Simulation summary

With r²SCAN+rVV10, we obtain for monoclinic KHgBr$_3$ (C2/c, monoclinic) a V/N of 33.9 Å^3/atom.
With HSE06, we obtain for monoclinic YSc$_3$O$_6$ (P2$_1$/m, monoclinic) a V/N of 11.5 Å^3/atom.
With r²SCAN, we obtain for cubic Hf$_6$Pd$_7$Al$_{16}$ (Fm$\bar{3}$m, cubic) a V/N of 16.1 Å^3/atom.
Calculations on monoclinic Ho$_2$O$_3$ with r²SCAN yield a V/N of 13.4 Å^3/atom. Measurements on Ho2O3 (Ia-3) find a volume of 14.80 Å³/atom (diffraction).
With r²SCAN, we obtain for SmNi4Si (Cmmm) a V/N of 13.6 Å^3/atom.
Calculations on orthorhombic Pd$_5$Al$_3$ (Pbam, orthorhombic) with r²SCAN yield a V/N of 14.3 Å^3/atom.
With r²SCAN, we obtain for triclinic Mg$_7$In$_8$CrF$_{40}$ (P$\bar{1}$, triclinic) a V/N of 13.2 Å^3/atom.
With r²SCAN+rVV10, we obtain for monoclinic ZnP$_2$ (C2/c, monoclinic) a V/N of 18.8 Å^3/atom. In experiments on ZnP2 (P43212), the volume is 19.82 Å³/atom (diffraction).
Calculations on defect chalcopyrite HgGa$_2$Se$_4$ with r²SCAN+rVV10 yield a V/N of 25.6 Å^3/atom.
With r²SCANh, we obtain for monoclinic Zn$_{11}$ZrMo$_{12}$O$_{48}$ (C2, monoclinic) a V/N of 10.9 Å^3/atom.
With r²SCAN, we obtain for tetragonal Ca$_2$NiAl$_4$Sn$_2$ (I4/mmm, tetragonal) a V/N of 21.1 Å^3/atom.
Calculations on orthorhombic CaMn$_2$O$_4$ (Pbcm, orthorhombic) with r²SCAN+U yield a V/N of 10.9 Å^3/atom. In the lab, it shows a volume of 10.89 Å³/atom (293 K, diffraction).
With r²SCAN, we obtain for tetragonal SrNiN (P4$_2$/mmc, tetragonal) a V/N of 16.5 Å^3/atom.
With r²SCAN, we obtain for BaPt5 (P6/mmm) a V/N of 19.4 Å^3/atom.
Calculations on monoclinic Zr$_5$N$_6$ (C2/m, monoclinic) with r²SCAN+rVV10 yield a V/N of 12.8 Å^3/atom.
With r²SCAN+rVV10, we obtain for KRuP (P4/nmm) a V/N of 21.8 Å^3/atom.